DFT results

- Ta2NbN3 (space group P-6), C substituting for N, 1 in 18: GGA-PBEsol average DOS within approximately ±0.4 eV of the Fermi level 0.108 states/eV per atom
- rhombohedral lithium niobate (space group R3c, rhombohedral): LAK (remark: doubtful: it includes the strain energy of another functional's geometry) formation energy per atom -2.77 eV per atom [expt.: formation enthalpy -1365.2 kJ/mol (hexagonal, 298 K)]
- body-centered cubic vanadium, (110) slab, thickness t = 6.3 Å: GGA-PBEsol average DOS within approximately ±0.2 eV of the Fermi level 1.574 states/eV per atom
- rhombohedral ordered InAs0.4Sb0.6 (space group R3m, rhombohedral), (11-20) slab, thickness t = 9.0 Å: r²SCAN surface formation energy 0.43 J m-2
- B3 aluminum antimonide, neutral V_Al, 32-atom supercell: LDA average outward displacement of the defect's nearest neighbors -0.394 angstrom, maximum host-atom displacement 0.394 angstrom
- triclinic Cd6Se5Te (space group P1, triclinic), neutral V_Se (site 5 of 5), 24-atom supercell: r²SCAN average outward displacement of the defect's nearest neighbors -0.240 angstrom, maximum host-atom displacement 1.224 angstrom
- tetragonal FeCo2Ni (space group P4/mmm, tetragonal), (110) slab, thickness t = 3.5 Å: LDA (remark: doubtful: it includes the strain energy of another functional's geometry) surface formation energy 3.26 J m-2
- zinc-blende mercury telluride, (110) slab, thickness t = 9.4 Å: GGA-PBEsol ionization potential (IP) 5.02 eV [expt.: HgTe (F-43m): ionisation energy 5.5 eV (photoelectric threshold)]
- monoclinic P2SeS2 (space group Cm, monoclinic): PBE+D3(BJ) (remark: doubtful) average DOS within approximately ±0.4 eV of the Fermi level 0.103 states/eV per atom
- hexagonal Ca3Ag3As2P (space group P-62c, hexagonal): PET-OMat-S (machine-learned potential) G_Hill 37.27 GPa, aggregate Young's modulus Y (VRH) 92.92 GPa, highest zone-center phonon frequency of the computed cell 234.6 1/cm, excess enthalpy over a mechanical mixture of P-62m CaAgP and P-62m CaAgAs 0.928 meV per atom
- InAlSb2 (space group R3m): GGA-PBEsol cell length a 4.483 angstrom, cell length c 21.97 angstrom
- InScS3 (space group P63/mmc), (10-10) surface, 7.2 Å film: rev-vdW-DF2 (remark: doubtful: it includes the strain energy of another functional's geometry) surface formation energy 0.53 J m-2
- rhombohedral Mo6SbS8 (space group R-3, rhombohedral), neutral O_i, 30-atom supercell: GGA-PBEsol maximum host-atom displacement 0.512 angstrom
- monoclinic Ga3SeS2 (space group C2/m, monoclinic), two-dimensional crystal, 2-layer: vdW-DF-cx ionization potential (IP) 5.69 eV
- trigonal ordered W0.75Mo0.25S1.5Se0.5 (space group P3m1, trigonal), neutral Mo_W (site 1 of 3), 36-atom supercell, referenced to the pure elements: PET-MAD-S 1.6 (machine-learned potential) (remark: doubtful: it includes the strain energy of another functional's geometry) formation energy -0.20 eV
- ordered ZrSTe0.25Se0.75, two-dimensional crystal: GGA-PBEsol ⟨d_NN⟩ 2.591 angstrom, thickness d from the bottommost to the topmost atom 3.495 angstrom, cell length a 7.413 angstrom, lattice parameter b 12.82 angstrom, average bond length from Se to its 3 closest atoms 2.685 angstrom, average bond length from Te to its 3 closest atoms 2.904 angstrom
- AgCdIn (space group Fmmm), (110) surface, 7.0 Å film: LDA vacuum work function 4.45 eV
- wurtzite zinc selenide (space group P6_3mc, hexagonal), (10-10) slab, thickness t = 13.8 Å: WC ionization potential (IP) 5.68 eV [expt.: ZnSe (F-43m): ionisation energy 6.82 eV (vacuum-cleaved surface)]
- HfZrMo4 (space group F-43m), neutral C interstitial, 24-atom cell: GGA-PBE maximum host-atom displacement 0.525 angstrom
- PbCdTe2, two-dimensional crystal: PBE+D3(BJ) (remark: doubtful) vacuum work function 2.70 eV
- tetragonal ordered Ba1.5Sr0.5CaMoO6 (space group P-4m2, tetragonal): r²SCAN (remark: doubtful) m_h* (harmonic average over directions) 1.780 m_0
- trigonal ordered MoSe1.5Te0.5 (space group P3m1, trigonal), As_Se (site 2 of 3), doped at 1 in 27, biaxially strained by -1.5% in the (0001) plane: PBE+D3(BJ) cell length a 3.281 angstrom, cell length c 12.94 angstrom, ⟨d⟩ from the doped site to its 3 NNs 2.550 angstrom, per-atom volume change ΔV/V_0 -0.773 %
- β-tin nitride, (0001) slab, thickness t = 3.4 Å: GGA-PBEsol ionization potential (IP) 6.14 eV [expt.: Sn3N4 (Fd-3m): ionisation energy 5.9 eV (film)]
- In5GaTe4Se2, two-dimensional crystal: GGA-PBE (remark: doubtful: it includes the strain energy of another functional's geometry) alloy formation energy referenced to the corresponding In5GaSe6 and In5GaTe6 sheets 2.869 meV per atom